Crystal	Symmetry	Case	Functional	Result	observed
Sr3Zn11	#71	-	PBEsol	lattice parameter a 4.431 Å; lattice constant b 9.116 Å; lattice constant c 13.28 Å	-
2H-BaNiO3	-	-	r2SCAN	lattice parameter a 5.650 Å; lattice constant c 4.779 Å	a = 5.625, c = 4.82 Å (powder X-ray diffraction)
Mg3Cd2HgS6	#156	substitutional Li on the Hg site, 1 in 4	r2SCAN	lattice parameter a 4.076 Å; lattice constant c 19.90 Å; average nearest-neighbor distance at the 4-coordinate dopant site 2.425 Å; relative variation of the volume per atom -1.191 %	-
Na2RaAs2	#139	-	r2SCAN	lattice parameter a 4.797 Å; lattice constant c 12.21 Å	-
Mg5Bi	#189	-	r2SCAN	lattice parameter a 5.565 Å; lattice constant c 5.330 Å; volumetric mass density 3.840 g/cm³; mean nearest-neighbor separation 3.198 Å; min. internuclear distance 3.183 Å	-
BaCu6As2	#123	-	r2SCAN	lattice parameter a 4.169 Å; lattice constant c 8.760 Å	-
BaMgAu2Ga	#119	substitutional In on the Au site, 1 in 10	r2SCAN	lattice parameter a 4.514 Å; lattice constant c 11.95 Å; average nearest-neighbor distance at the 5-coordinate dopant site 2.855 Å; relative variation of the volume per atom 1.448 %	-
TeBiCl	#36	-	HSE06+D3	lattice parameter a 4.253 Å; lattice constant b 7.362 Å; lattice constant c 12.94 Å; volumetric mass density 6.100 g/cm³; mean nearest-neighbor separation 2.974 Å; average distance d_avg from Bi to the 6 nearest atoms 2.982 Å	-
Ba2NiBiO6	#225	substitutional Mn on the Ni site, 1 in 4	r2SCAN	lattice parameter a 8.181 Å; average nearest-neighbor distance at the 6-coordinate dopant site 1.929 Å; relative variation of the volume per atom 0.524 %	-
IrPd3Ge2Si2	#6	substitutional As on the Ge site (site 2 of 2), 25% As	r2SCAN	lattice parameter a 5.597 Å; lattice constant b 3.565 Å; lattice constant c 6.180 Å; average nearest-neighbor distance at the 8-coordinate dopant site 2.665 Å; relative variation of the volume per atom 0.782 %	-
Pd2OCl2	#141	-	r2SCAN	lattice parameter a 6.368 Å; lattice constant c 9.880 Å	a = 6.313, c = 9.872 Å
URu2Si2	C2/m	Zr substituting for U, 1 in 6	PBEsol	lattice parameter a 5.782 Å; lattice constant b 9.450 Å; lattice constant c 4.089 Å; average nearest-neighbor distance at the 18-coordinate dopant site 3.166 Å; relative variation of the volume per atom -0.756 %	-
orthorhombic BaSi2	-	-	HSE06	lattice parameter a 8.998 Å; lattice constant b 6.729 Å; lattice constant c 11.55 Å	a = 8.92, b = 6.75, c = 11.57 Å (diffraction, on the paper's own axes)
La2Ni2Ag	#127	-	r2SCAN	lattice parameter a 7.523 Å; lattice constant c 3.834 Å; volumetric mass density 7.700 g/cm³; mean nearest-neighbor separation 2.753 Å; min. internuclear distance 2.472 Å	-
Heusler NbRu2Al	-	substitutional Ca on the Nb site, 1 in 8	r2SCAN	lattice parameter a 6.174 Å; average nearest-neighbor distance at the 8-coordinate dopant site 2.759 Å; relative variation of the volume per atom 0.966 %	-
rock-salt ThC	Fm-3m	-	r2SCAN	lattice parameter a 5.362 Å	a = 5.34 Å (fcc)
CsCrI3	#60	substitutional Te on the I site (site 1 of 2), 1 in 24	PBEsol	lattice parameter a 7.938 Å; lattice constant b 13.82 Å; lattice constant c 6.681 Å; average nearest-neighbor distance at the 2-coordinate dopant site 2.647 Å; relative variation of the volume per atom -0.381 %	-
Ca9Bi3N2	#164	-	r2SCAN	lattice parameter a 6.994 Å; lattice constant c 8.579 Å	-
Hf2ZrNbN4	#25	substitutional Ru on the Nb site, 1 in 4	r2SCAN	lattice parameter a 3.202 Å; lattice constant b 4.487 Å; lattice constant c 6.500 Å; average nearest-neighbor distance at the 6-coordinate dopant site 2.367 Å; relative variation of the volume per atom 1.217 %	-
Co4Al13	#58	substitutional Ga on the Al site (site 8 of 15), 1 in 78	r2SCAN	lattice parameter a 12.29 Å; lattice constant b 14.33 Å; lattice constant c 8.121 Å; average nearest-neighbor distance at the 11-coordinate dopant site 2.630 Å; relative variation of the volume per atom -0.011 %	-
TiTa3W2N6	P3m1	P substituting for N (site 4 of 6), 5.56% P	r2SCAN	lattice parameter a 2.937 Å; lattice constant c 17.23 Å; average nearest-neighbor distance at the 6-coordinate dopant site 2.370 Å; relative variation of the volume per atom 2.433 %	-
Fe4PtPd2Ni3	#99	substitutional Co on the Fe site (site 4 of 4), 25% Co	PBEsol	lattice parameter a 2.599 Å; lattice constant c 17.94 Å; average nearest-neighbor distance at the 12-coordinate dopant site 2.495 Å; relative variation of the volume per atom -0.718 %	-
CoPtNi2	#99	substitutional Ir on the Pt site, 1 in 8	r2SCAN	lattice parameter a 2.614 Å; lattice constant c 6.995 Å; average nearest-neighbor distance at the 12-coordinate dopant site 2.604 Å; relative variation of the volume per atom -0.216 %	-
Ba3PbSn2O9	#164	-	r2SCAN	lattice parameter a 5.914 Å; lattice constant c 7.248 Å	-